How well do first-principles methods describe O3-NaScO2 (R-3m)?

### Lattice constant c
| source | value | notes |
|---|---|---|
| DFT-PBEsol | 16.23 Å | calculated |
| DFT-HSE06 | 16.28 Å | calculated |
| DFT-r2SCAN | 16.17 Å | calculated |
| DFT (LDA) | 15.91 Å | calculated |
| DFT-PBE | 16.41 Å | calculated |
| experiment | 16.27 Å | diffraction |

### Lattice constant a
| source | value | notes |
|---|---|---|
| DFT-HSE06 | 3.163 Å | calculated |
| DFT-PBEsol | 3.15 Å | calculated |
| DFT-PBE | 3.177 Å | calculated |
| DFT-r2SCAN | 3.163 Å | calculated |
| DFT (LDA) | 3.118 Å | calculated |
| experiment | 3.166 Å | diffraction |

### Volume
| source | value | notes |
|---|---|---|
| DFT-PBE | 11.96 Å³/atom | calculated |
| rev-vdW-DF2 | 11.71 Å³/atom | calculated |
| revTPSS | 11.81 Å³/atom | calculated |
| PBE0 | 11.67 Å³/atom | calculated |
| DFT-HSE06 | 11.68 Å³/atom | calculated |
| DFT (LDA) | 11.14 Å³/atom | calculated |
| r2SCAN+rVV10 | 11.52 Å³/atom | calculated |
| DFT-PBEsol | 11.62 Å³/atom | calculated |
| PET-OMat-S (machine-learned potential) | 12.02 Å³/atom | calculated |
| PW91 | 11.92 Å³/atom | calculated |
| WC | 11.61 Å³/atom | calculated |
| MACE-MPA-0 (machine-learned potential) | 12.15 Å³/atom | calculated |
| DFT-r2SCAN | 11.64 Å³/atom | calculated |
| rSCAN | 11.61 Å³/atom | calculated |
| experiment | 11.77 Å³/atom | diffraction |